DFT results

compound, symmetry, system, functional, remark, result, experiment
L21-TiNi2Al, -, +0.8% biaxial strain in the (001) plane, r2SCAN, -, volume per atom 12.6 Å³ per atom, -
tetragonal EuAgAl3, I4mm, -, r2SCAN, -, volume per atom 20.9 Å³ per atom, -
orthorhombic ordered SnS0.6Te0.4, Immm, -, PET-MAD-S 1.6 (machine-learned potential), without LO-TO splitting, ω_max(Γ) 182 1/cm, -
tetragonal AgGaS2, -, +0.8% biaxial strain in the (110) plane, RS-DDH, -, calculated bandgap 2.15 eV, "unstrained AgGaS2 (chalcopyrite, I-42d): band gap 2.73 eV (300 K)"
tetragonal Cs2RhCl2Br4, I4/mmm, -, PBEsol, -, E_form -1.22 eV atom⁻¹, -
monoclinic NaCuMnSe2, Cm, -, SevenNet-0 (machine-learned potential), -, E_form -0.58 eV atom⁻¹, -
NiAs-type IrSn, P63/mmc, -, PBEsol, -, volume per atom 19.1 Å³ per atom, volume 19.05 Å³/atom (diffraction)
In4Ga2Se5S, P3m1, "+2.4% uniaxial strain along [1-100], other dimensions held", r2SCAN+D3(BJ), -, me* 0.13 mₑ, -
orthorhombic Mo2NiPt, Pmm2, at 2 GPa, TM, -, calculated bandgap 0.00 eV, -
monoclinic RbKOsO2F4, Cm, -, HSE06, -, shortest K nearest-neighbour distance 2.933 Å; d_max from K to its first coordination shell 3.374 Å, -
monoclinic C3H9IGe, P21/m, on the lattice of C3H9ISn, rVV10, -, average nearest-neighbor distance 1.269 Å; mean Ge-site bond distance (CN = 3) 1.969 Å, -
delta-UO3, -, -, DD-r2SCANH, -, calculated bandgap 3.56 eV, band gap 2.17 eV (experimental value quoted from Idriss)
tetragonal Gd3Se2F4, I4/mmm, -, HSE06, -, D(E) averaged from about 0.2 eV below to about 0.2 eV above EF 0.200 states/eV per atom; spin polarisation near the Fermi level 68.06 %; largest on-site spin moment 7.078 μB, -
Ti2CuAl2, I4mm, -1% biaxial strain in the (001) plane, WC, -, D(E) averaged from about 0.2 eV below to about 0.2 eV above EF 0.686 states/eV per atom, -
monoclinic NaHSe, C2/m, -, rev-vdW-DF2, doubtful, extinction coefficient k at 193 nm 1.055, -
tetragonal CaNi2AlAs, I-4m2, -, MACE-MPA-0 (machine-learned potential), -, lowest optical-branch frequency at the BZ center (negative for an imaginary mode) 116.3 1/cm, -
monoclinic CuBSSe, Cc, at 12 GPa, PBEsol, -, volume per atom 13.9 Å³ per atom, -
rhombohedral Pt3PdTe8, R-3m, -, r2SCAN+D3(BJ), -, calculated bandgap 0.00 eV, -
YRu3AlBi, P-6m2, -, PBEsol+DMFT, -, calculated bandgap 0.00 eV, -
AgCuHgGeS4, I-4, "-3% uniaxial strain along [100], other dimensions held", PET-MAD-S 1.6 (machine-learned potential), -, E_strain 4.767 meV per atom; uniaxial tensile stress (negative in compression) -2.471 GPa, -
tetragonal Ba2HfTaO6, P4/mmm, -1% biaxial strain in the (110) plane, PBEsol, -, volume per atom 13.7 Å³ per atom, -
C11b Cr2Al, I4/mmm, -, optB88-vdW, -, D(E) averaged from about 0.2 eV below to about 0.2 eV above EF 0.854 states/eV per atom; mean Fermi speed 2.759 10⁵ m/s, -
TiAgAl3, P3m1, at 10 GPa, PBEsol, -, volume per atom 16.3 Å³ per atom, -
Sr4As2O, I4mm, -, evGW0@r2SCAN, -, calculated lowest direct bandgap 2.331 eV, -
tetragonal FePt6Ag, P4/mmm, -, PBEsol+DMFT, -, highest long-lived on-site d-electron moment in the paramagnetic (PM) phase 2.893 μB; maximum short-time (τ = 0) d-shell moment 3.040 μB, -
monoclinic Ta2Ti2S6TeSe, Cm, -, PET-OMAD-S (machine-learned potential), -, GH 24.01 GPa; VRH Young's modulus 56.93 GPa; Poisson's ratio (Hill) 0.186; longitudinal wave velocity of the polycrystalline aggregate 3.248 km s⁻¹; transverse wave speed cT in a polycrystalline solid 2.018 km s⁻¹; Debye temperature ΘD from the average sound velocity 243.6 K, -
BaCaAl4Se4Te4, C222, +1.5% uniaxial strain along [010], EV93, -, me* 0.48 mₑ, -
Ba2Cu2PAs, P-6m2, -1.5% biaxial strain in the (10-10) plane, PET-OMAD-S (machine-learned potential), -, E_strain 3.983 meV per atom; mean in-plane normal stress in the tension-positive convention -1.814 GPa, -
orthorhombic Sc4W3S, Cmmm, -, HSE06, -, volume per atom 19.1 Å³ per atom, -
hexagonal Co2B, P63/mmc, -, PBEsol, -, E_form -0.11 eV atom⁻¹, -
hexagonal Ti2VRuN4, P-6m2, on the lattice of Ti2ZrRuN4, MS-PBEl, -, D(E) averaged from about 0.2 eV below to about 0.2 eV above EF 0.474 states/eV per atom, -
orthorhombic B3N2P, Fmm2, at 2 GPa, HSE06+BSE, -, median ħω of optical transitions 4.778 eV, -